{"formula": "KLaSn₂O₆ (potassium lanthanum tin oxide)", "sg": "P4/mmm, no. 123", "xc": "mBJ+SOC", "calculated band-gap energy [eV]": 3.17}
{"formula": "Sr2NCl", "sg": "R-3m", "xc": "DFT-PBE", "average volume per atom [Å³ per atom]": 23.6, "observed": "volume = 22.81 Å³/atom (diffraction)"}
{"formula": "ordered NaTa₀.₅Nb₀.₅O₃", "sg": "Pmm2, no. 25", "xc": "DFT-PBEsol", "remark": "without LO-TO splitting", "highest optical phonon frequency at Γ [cm^-1]": 879}
{"formula": "ScBN₂", "sg": "P3m1, no. 156", "xc": "GW (G₀W₀@PBE)", "calculated minimum direct band gap [eV]": 3.090}
{"formula": "ordered Ge₁.₅Si₁.₅N₄", "sg": "R3̄m, no. 166", "xc": "SevenNet-0 (machine-learned potential)", "elastic constant C44 [GPa]": 134.8, "polycrystalline Poisson's ratio ν (Hill average)": 0.259, "Vickers hardness predicted by an empirical model [GPa]": 23.17, "polycrystalline longitudinal sound velocity [km/s]": 9.477, "shear sound speed (polycrystalline) [km/s]": 5.408, "Debye temperature from elastic wave velocities [K]": 848.9}
{"formula": "In₂O₂Te", "sg": "I4/mmm, no. 139", "xc": "DFT-PBEsol", "remark": "without LO-TO splitting", "highest optical phonon frequency at Γ [cm^-1]": 538}
{"formula": "hexagonal CdS", "xc": "DFT-PBE", "isotropic shear modulus μ (Hill approximation) [GPa]": 17.50, "polycrystalline Young's modulus (Hill) [GPa]": 47.38, "elastic constant C11 [GPa]": 78.86, "elastic constant C12 [GPa]": 45.04, "elastic constant C13 [GPa]": 37.70, "observed": "shear modulus = 15 GPa (hexagonal, 293 K, polycrystal average from single-crystal data), Young's modulus = 42 GPa (hexagonal, polycrystal, 293 K), C11 = 90.7 GPa, C12 = 52.08 GPa (B4 (α-ZnS type), 300 K), C13 = 47.3 GPa (greenockite, single crystal, 298 K)"}
{"formula": "NbW₂ intermetallic", "sg": "P3̄m1, no. 164", "xc": "DFT (r2SCAN)", "calculated band-gap energy [eV]": 0.00}
{"formula": "La₆ZnSnC₂ (lanthanum zinc tin carbide)", "sg": "P4/mmm, no. 123", "case": "using the La₆ZnGeC₂ cell parameters", "xc": "revPBE", "DOS near EF (about ±0.2 eV) [states/eV per atom]": 0.885}
{"formula": "Ge2SSe", "sg": "Pmn21", "xc": "HSE06@PBE", "calculated band-gap energy [eV]": 1.24, "observed": "Ge2SSe (alloy, Pnma): band gap = 1.38 eV (polarised absorption and photoreflectance)"}
{"formula": "CuPt-ordered GaAs₀.₅Sb₀.₅", "sg": "R3m, no. 160", "case": "biaxial ε∥ = -0.75%, (0001) plane", "xc": "DFT (LDA)", "DOS near EF (about ±0.2 eV) [states/eV per atom]": 0.021, "total energy per atom referenced to zero strain [meV per atom]": 1.234, "mean biaxial stress (tension positive) [GPa]": -1.088}
{"formula": "AlCu intermetallic", "sg": "P3m1, no. 156", "xc": "MACE-MPA-0 (machine-learned potential)", "formation energy [eV per atom]": -0.07, "observed": "AlCu (C2/m): formation enthalpy = -9.8 kcal/mol (298 K)"}
{"formula": "PtAuNi₂Si₂ (platinum gold nickel silicide)", "sg": "P3m1, no. 156", "xc": "DFT (LDA)", "density ρ [g/cm^3]": 11.63, "average distance from each atom to its closest neighbor [Å]": 2.305, "a-axis length [Å]": 3.837, "cell length c [Å]": 6.334, "average Au-site bond length (10 nearest neighbors) [Å]": 2.708}
{"formula": "AlI₃ (aluminum iodide)", "case": "sheet", "xc": "DFT-PBEsol", "E_vac − E_VBM [eV]": 5.83}
{"formula": "Y₂ZnO₄ (yttrium zinc oxide)", "sg": "R3m, no. 160", "case": "(112̄0) in-plane biaxial strain of -4.5%, no out-of-plane cell relaxation", "xc": "revPBE", "CBM effective mass [mₑ]": 0.43}
{"formula": "CoPt₃Si₄ (cobalt platinum silicide)", "sg": "Pm, no. 6", "xc": "DFT-PBE", "bulk modulus K [GPa]": 179}
{"formula": "VW₂NbS₈ (vanadium tungsten niobium sulfide)", "sg": "P3m1, no. 156", "xc": "vdW-DF2", "remark": "doubtful: it includes the strain energy of another functional's geometry", "formation energy [eV per atom]": -1.03}
{"formula": "VW₃S₇Se", "sg": "P3m1, no. 156", "case": "using the NbW₃S₇Se cell parameters", "xc": "rev-vdW-DF2", "DOS near EF (about ±0.4 eV) [states/eV per atom]": 0.166, "near-EF spin polarization [%]": -23.94, "highest spin moment of any atom [Bohr magnetons]": 0.728}
{"formula": "AlB₇N₈", "sg": "Fmm2, no. 42", "xc": "PBE+D3(BJ)", "average volume per atom [Å³ per atom]": 9.4}
{"formula": "Zr₂PtNiSi₄ (zirconium platinum nickel silicide)", "sg": "Pm, no. 6", "xc": "DFT (r2SCAN)", "DOS near EF (about ±0.2 eV) [states/eV per atom]": 0.265}
{"formula": "AlNbC₂ (aluminum niobium carbide)", "sg": "P6̄, no. 174", "xc": "DFT (r2SCAN)", "DOS near EF (about ±0.4 eV) [states/eV per atom]": 0.432}
{"formula": "FeCr₂S₂Se₂", "sg": "C2/m, no. 12", "xc": "vdW-DF-C09", "DOS near EF (about ±0.2 eV) [states/eV per atom]": 0.555, "near-EF spin polarization [%]": 82.33, "highest spin moment of any atom [Bohr magnetons]": 2.991}
{"formula": "NbMoN₂ (niobium molybdenum nitride)", "sg": "P3̄m1, no. 164", "xc": "DFT-PBEsol", "DOS near EF (about ±0.2 eV) [states/eV per atom]": 0.383}
{"formula": "cubic Laves phase GdMg₂", "xc": "DFT-PBEsol", "density ρ [g/cm^3]": 4.451, "average distance from each atom to its closest neighbor [Å]": 3.179, "a-axis length [Å]": 8.501, "average Mg-site bond length (6 nearest neighbors) [Å]": 3.006, "observed": "a = 8.55 Å (C15)"}